When Ti3Pd4Si4 (Immm) is calculated with MACE-MPA-0 (machine-learned potential) (remark: without LO-TO splitting), the highest Γ-point phonon frequency is 434 cm⁻¹.
We ran SevenNet-l3i5 (machine-learned potential) on Pd10AlGaAs2 (I4/mmm) (remark: without LO-TO splitting) and found that its highest Γ-point phonon frequency is 271 cm⁻¹.
When V5IrSi2 (P-4m2) is calculated with PET-OMat-S (machine-learned potential) (remark: without LO-TO splitting), the highest Γ-point phonon frequency is 382 cm⁻¹.
When Pt12AlSi3 (P4/mmm) is calculated with MACE-MPA-0 (machine-learned potential) (remark: without LO-TO splitting), the highest Γ-point phonon frequency is 253 cm⁻¹.
We ran r²SCAN+D3(BJ) on C4H7I2NS2 (Cc) (P = 10 GPa) (remark: without LO-TO splitting) and found that its highest Γ-point phonon frequency is 3287 cm⁻¹.
Measurements on unstrained LiCrO2 (R-3m) find a highest zone-centre phonon of 589 cm⁻¹ (powder, Raman scattering at ambient conditions). We ran rigid-ion Morse (force field) on layered lithium chromium oxide (R-3m) (under uniaxial strain of +0.8% in the [0001] direction) (remark: not the ground state; without LO-TO splitting) and found that its highest Γ-point phonon frequency is 775 cm⁻¹.
We ran hybrid DFT (HSE06) on LuAg2 (P6/mmm) (remark: without LO-TO splitting) and found that its highest Γ-point phonon frequency is 165 cm⁻¹.
We ran PET-MAD-S 1.6 (machine-learned potential) on Ag9Au (Pmmm) (remark: without LO-TO splitting) and found that its highest Γ-point phonon frequency is 154 cm⁻¹.
When AgAu4Sn (F-43m) is calculated with DFT (r2SCAN) (remark: without LO-TO splitting), the highest Γ-point phonon frequency is 216 cm⁻¹.
We ran DFT (PBEsol) on VSnS3Se (Ima2) (remark: without LO-TO splitting) and found that its highest Γ-point phonon frequency is 352 cm⁻¹.
We ran MACE-MPA-0 (machine-learned potential) on HgTl4P4Te (R3m) (remark: without LO-TO splitting) and found that its highest Γ-point phonon frequency is 288 cm⁻¹.
When Y2AuZn3 (P4mm) is calculated with DFT (r2SCAN) (remark: without LO-TO splitting), the highest Γ-point phonon frequency is 167 cm⁻¹.
We ran DFT (PBEsol) on Sr2BiTaO6 (Fm-3m) (remark: without LO-TO splitting) and found that its highest Γ-point phonon frequency is 837 cm⁻¹.
When YPtSn (F-43m) is calculated with DFT (PBEsol) (remark: without LO-TO splitting), the highest Γ-point phonon frequency is 175 cm⁻¹.
We ran MACE-MPA-0 (machine-learned potential) on silver bismuth sulfide (P4mm) (remark: without LO-TO splitting) and found that its highest Γ-point phonon frequency is 278 cm⁻¹.
We ran DFT (PBEsol) on CaAgSb (P-6m2) (remark: without LO-TO splitting) and found that its highest Γ-point phonon frequency is 201 cm⁻¹.